Simulation summary

With r2SCAN, we obtain for ZrGeF6 (space group R3) a computed direct band gap of 5.53 eV.
Calculations on tetragonal AlGaCdTe4 (space group No. 82) with HSE06 yield a computed direct band gap of 1.61 eV.
Calculations on monoclinic calcium borohydride (space group No. 5) with HSE06 yield a computed direct band gap of 6.97 eV.
Calculations on triclinic GaKGe2Se6 (space group No. 1) with HSE06 yield a computed direct band gap of 2.75 eV.
Calculations on CsMo2I2Br5 (space group I-42d) with r2SCAN+U+rVV10 yield a computed direct band gap of 2.16 eV.
With HSE06, we obtain for RbFeBr3 (space group Pm-3m) a computed direct band gap of 3.40 eV and a ρ of 4.24 g/cm^3.
With HSE06, we obtain for orthorhombic NbBaO2N (space group No. 26) a computed direct band gap of 2.78 eV.
Measurements on HgIn2S4 (Fd-3m) find a smallest direct gap of 1.75 eV (optical reflection). With HSE06, we obtain for spinel mercury indium sulfide a computed direct band gap of 1.70 eV.
Calculations on Li3TlI4 (space group I-42m) with HSEsol yield a computed direct band gap of 4.01 eV and a ρ of 4.65 g/cm^3.
Measurements on ZnAl2S4 (Fd-3m) find a density of 3.306 g/cm³ (spinel, X-ray density). Calculations on cubic zinc thioaluminate (space group No. 227) with HSE06+D3 yield a computed direct band gap of 3.49 eV, a ρ of 3.39 g/cm^3 and an energy relative to competing phases of -55 meV/atom.
Calculations on rhombohedral rubidium hexafluorobismuthate (space group No. 148) with HSE06 yield a computed direct band gap of 5.41 eV.
With PBE, we obtain for Si2H(OH) (space group Cm) a computed direct band gap of 1.31 eV.